Calculated properties

Crystal & Symmetry & Case & expt. & Method & Remark & Result \\
\hline
Pd2AgZn & Fm-3m & at 16 GPa & - & GGA-PBEsol & without LO-TO splitting & highest phonon wavenumber at q = 0 (without LO–TO splitting) 242 1/cm \\
monoclinic Al₂WTa & Pm & - & - & HSE03 & - & DOS near E_F (about ±0.2 eV) 0.316 states/eV per atom; ⟨v_F⟩ 6.010 10⁵ m/s \\
orthorhombic ordered In₀.₄Ga₀.₄Al₀.₂P & Imm2 & - & - & DFT-LDA & - & V/N 21.7 Å3/atom \\
hexagonal Sn₂InTi₆ & P6̄2m & - & - & DFT-LDA & - & ΔE_f -0.23 eV per atom \\
cubic Co₄NiTa & F4̄3m & - & - & MACE-MPA-0 (machine-learned potential) & - & ΔE_f -0.10 eV per atom \\
trigonal Zn₆SSeTe₄ & P3m1 & - & - & PET-MAD-S 1.6 (machine-learned potential) & - & V/N 26.0 Å3/atom \\
tetragonal Ga₃ZnLu & I4mm & - & - & PET-OMAD-S (machine-learned potential) & without LO-TO splitting & highest phonon wavenumber at q = 0 (without LO–TO splitting) 274 1/cm \\
tetragonal PdWTiHf & P4mm & on the lattice of HfTiNbPd & - & r²SCAN & - & basal-plane ρλ 9.550 10⁻¹⁶ Ω m²; ρλ along the c-axis 20.84 10⁻¹⁶ Ω m² \\
Ga4AlN5 & R3m & - & - & optB88-vdW & - & harmonic mean of the directional hole effective masses 0.453 m_0 \\
monoclinic CuYLa₂O₆ & P2/m & - & - & HSE & doubtful: it includes the strain energy of another functional's geometry & mixing energy relative to La₃CuO₆ and Y₃CuO₆ in the P2/m structure 37.02 meV/atom \\
trigonal ZrTlLiF₆ & P312 & +3% biaxial strain in the (0001) plane, other dimensions held & - & r²SCAN & - & energy difference ΔE with respect to the unstrained lattice 6.523 meV/atom; average in-plane stress (tensile positive) 1.890 GPa \\
rhombohedral Sn₂CdSrO₆ & R3 & - & - & GGA-PBEsol & - & Debye temperature from elastic constants 452.8 K \\
hexagonal CuCeGe & P6₃/mmc & - & - & PET-OMat-S (machine-learned potential) & without LO-TO splitting & highest phonon wavenumber at q = 0 (without LO–TO splitting) 225 1/cm \\
wolframite-type ScTaO4 & P2/c & -3% uniaxial strain along [010] & - & r²SCAN & - & maximum first-shell bond length around scandium 2.158 Å; mean strain normal to the load axis 0.853 % \\
trigonal GaSc₂Y₃N₆ & P3m1 & - & - & r²SCAN & - & ΔE_f -1.66 eV per atom \\
monoclinic SbTe₅ & P2/m & - & - & HSE & - & DOS near E_F (about ±0.4 eV) 0.359 states/eV per atom \\
tetragonal AlGa₂P₂Sb & I4̄m2 & at 3 GPa & - & r²SCAN & without LO-TO splitting & highest phonon wavenumber at q = 0 (without LO–TO splitting) 436 1/cm \\
YSH & P63/mmc & - & - & SCAN0 & - & calculated minimum direct band gap 3.913 eV \\
D03 trimanganese silicide & - & - & formation enthalpy -25.6 kcal/mol (298 K) & MACE-MPA-0 (machine-learned potential) & - & ΔE_f -0.33 eV per atom \\
monoclinic In₂BNP₂ & Cm & - & - & revTPSS & - & DOS near E_F (about ±0.2 eV) 0.051 states/eV per atom \\
hexagonal Ti₂S & P6₃/mmc & - & Ti2S (Pnnm): volume 14.72 Å³/atom (diffraction) & DFT-LDA & - & V/N 15.1 Å3/atom \\
Cd3HgZn2Se6 & Cm & - & - & GGA-PBEsol & - & V/N 26.2 Å3/atom \\
LaRu2Al2B & P4/mmm & - & volume 16.73 Å³/atom (295 K, diffraction) & PET-OMat-S (machine-learned potential) & - & V/N 16.9 Å3/atom \\
rhombohedral GaNi₂Fe₂ & R3̄m & - & - & DFT-LDA & - & net spin moment 1.23 μB/atom \\